Simulation summary

We ran r2SCAN+rVV10 on Al2TeSe4 (space group I4/m) and found that its lattice thermal conductivity along a at 300 K by the Boltzmann equation in r2SCAN is 4.13 W/(m K), its lattice thermal conductivity along b at 300 K by the Boltzmann equation in r2SCAN is 4.13 W/(m K), its lattice thermal conductivity along c at 300 K by the Boltzmann equation in r2SCAN is 6.45 W/(m K), its free path beyond which half of the heat is carried at 300 K by the Boltzmann equation in r2SCAN is 52.1 nm, its mean lattice thermal conductivity with one isotope of each element at 300 K by the Boltzmann equation in r2SCAN is 5.03 W/(m K) and its share of the heat-carrying phonons' scattering that is by four-phonon collisions at 300 K by the Boltzmann equation in r2SCAN is 7.0 %. When cadmium silicon phosphide chalcopyrite is calculated with DFT (r2SCAN), the lattice thermal conductivity along a at 300 K by the Boltzmann equation in r2SCAN is 13.22 W/(m K), the lattice thermal conductivity along b at 300 K by the Boltzmann equation in r2SCAN is 13.22 W/(m K), the lattice thermal conductivity along c at 300 K by the Boltzmann equation in r2SCAN is 12.02 W/(m K), the free path beyond which half of the heat is carried at 300 K by the Boltzmann equation in r2SCAN is 394.9 nm, the mean lattice thermal conductivity with one isotope of each element at 300 K by the Boltzmann equation in r2SCAN is 13.16 W/(m K) and the share of the heat-carrying phonons' scattering that is by four-phonon collisions at 300 K by the Boltzmann equation in r2SCAN is 11.1 %. Experimentally, CdSiP2 (I-42d) has a thermal conductivity of 13.6 W/(m K) (chalcopyrite, single crystal). We ran DFT (r2SCAN) on Zr2ZnAs (space group P4/nmm) (remark: the magnetic order is undecided) and found that its largest atomic moment is 0.08 μB, its magnetisation is 0.03 T, its size of the spin polarisation at Fermi level is 6 % and its lead of parallel spins over the best other order is 1 meV per magnetic atom. We ran DFT (r2SCAN) on MgSnAsP (space group I212121) and found that its volume is 26 Å³ per atom. We ran DFT (r2SCAN) on the (10-11) BiCa3O6 surface (space group R-3) and found that its surface energy is 0.6 J/m². We ran r2SCAN+U on cubic FeBaO3 and found that its volume is 12 Å³ per atom. In the lab, FeBaO3 (R3m) shows a volume of 13.08 Å³/atom (293 K, diffraction). When the (001) Co3Fe2 surface (space group I4/mmm) is calculated with DFT (r2SCAN), the work function is 4.0 eV. We ran G₀W₀@r2SCAN on antimony sulfide (space group Pnma) and found that its electrons' onset of fast impact ionisation by G0W0 is 4.6 eV, its calculated band gap by G0W0, as the ionisation rates use it is 1.74 eV, its holes' onset of fast impact ionisation by G0W0 is 3.9 eV and its lifetime of electrons 15 eV above the conduction bottom by G0W0 is 0.48 fs. In the lab, it shows a band gap of 1.7 eV (orthorhombic stibnite, single crystal, optical absorption). We ran DFT (r2SCAN) on the (110) surface of Mn4RuAl5 (space group P4/m) and found that its surface energy is 1.9 J/m². When hexagonal GaInO3 is calculated with DFT (r2SCAN), the energy of formation is -2.0 eV per atom. We ran r2SCANh, of the electrons alone, at long wavelengths on Zn2Sn2AsP3 (space group C2) and found that its birefringence is 0.031 and its refractive index is 3.195. We ran DFT (r2SCAN) on the (110) PtFe7N2 surface (space group Fm-3m) and found that its surface energy is 2.1 J/m². We ran r2SCAN+rVV10 on HoNiIn5 (space group P4/mmm) and found that its volume is 22 Å³ per atom. We ran Boltzmann equation in the hybrid HSE06 on HfBa4O6 (space group R-3c) (temperature: 300) and found that its mean lattice thermal conductivity at 300 K by the Boltzmann equation in HSE06 is 1.97 W/(m K), its lattice thermal conductivity in its worst direction at 300 K by the Boltzmann equation in HSE06 is 1.67 W/(m K), its ratio of the best direction's lattice thermal conductivity to the worst's at 300 K by the Boltzmann equation in HSE06 is 1.53, its mean width of the phonons, as a share of their frequency, at 300 K by the Boltzmann equation in HSE06 is 3.38 % and its share of the lattice thermal conductivity that is tunnelling between modes at 300 K by the Boltzmann equation in HSE06 is 20.17 %. We ran DFT (r2SCAN) on Nb3Li3TeO12 (space group R3) and found that its shear modulus is 86 GPa and its Young's modulus is 208 GPa. When the (010) Bi2O5B surface (space group Cmc21) is calculated with DFT (r2SCAN) (remark: perhaps lowered by a distortion), the surface energy is 0.5 J/m².